DFT results

As4Cu2O16Zn3 (space group P1, #1) / r²SCAN+U / B0 50 GPa
SrSeO4 (space group P21/c) / r²SCAN+rVV10 / B0 66 GPa
N4TiY3 (space group Cmmm, #65) / r2SCAN meta-GGA / B0 190 GPa
CdLi2Se4Sn (space group Pmn2_1, #31) / r²SCAN+rVV10 / B0 35 GPa
LaNbSi (space group P4/nmm, #129) / r²SCAN+rVV10 / B0 74 GPa
SSb4Sc5 (space group C2/m, #12) / r2SCAN meta-GGA / B0 74 GPa
Lu3Pd4 (space group R-3) / r2SCAN meta-GGA / B0 112 GPa
CsF6MnV (space group Imma, #74) / r²SCAN+U / B0 48 GPa
Bi2O9Se3 (space group P2_1/c, #14) / r²SCAN+rVV10 / B0 38 GPa
InPdSm (space group P-62m, #189) / r2SCAN meta-GGA / B0 90 GPa
Co2DyGe2 (space group I4/mmm, #139) / r2SCAN meta-GGA / B0 126 GPa
AlGeTi6 (space group P-6m2, #187) / r2SCAN meta-GGA / B0 128 GPa
O5Pb3Ti (space group Pmm2, #25) / r²SCAN+rVV10 / B0 55 GPa
InSc3Se6 (space group R3, #146) / r2SCAN meta-GGA / B0 70 GPa
As3Pb4 (space group R-3m, #166) / r²SCAN+rVV10 / B0 44 GPa
InSb2Te (space group P-3m1, #164) / r²SCAN+rVV10 / B0 26 GPa
AsFeSe (space group P2_1/c, #14) / r²SCAN+rVV10 / B0 141 GPa
Mg4AuSn (space group Pnma) / r2SCAN meta-GGA / B0 54 GPa
Sr2ThO4 (space group Pbam) / r2SCAN meta-GGA / B0 100 GPa
anticotunnite Rb2S / r2SCAN meta-GGA / B0 17 GPa
NbSi2 (space group Cmcm) / r2SCAN meta-GGA / B0 162 GPa [experiment: NbSi2 (P6222): bulk modulus 191.5 GPa (single crystal, resonant ultrasound spectroscopy)]
Bi3FeO7 (space group P2_1, #4) / r²SCAN+U / B0 102 GPa
PtPb2 (space group I4/mcm) / r2SCAN meta-GGA / B0 83 GPa
O4Rb2W (space group C2/m, #12) / r2SCAN meta-GGA / B0 29 GPa